First-principles data

ZrKF5 (No. 71), -0.5% biaxial strain in the (001) plane by r2SCAN => volume per atom 20.0 Å³/atom [experiment: unstrained ZrKF5 (P-1): volume 13.64 Å³/atom (293 K, diffraction)]
Heusler ScCu2In (Fm-3m) by HSE06 => average DOS within approximately ±0.2 eV of the Fermi level 0.281 states/eV per atom, mean magnitude of the group velocity on the Fermi surface 7.569 10⁵ m/s
ZrSc2N3 (No. 71) by r2SCAN => average DOS within approximately ±0.2 eV of the Fermi level 0.187 states/eV per atom
LiNaH4O2BrI (No. 6), at 4 GPa by r2SCAN+D3(BJ) => computed min. direct gap 4.809 eV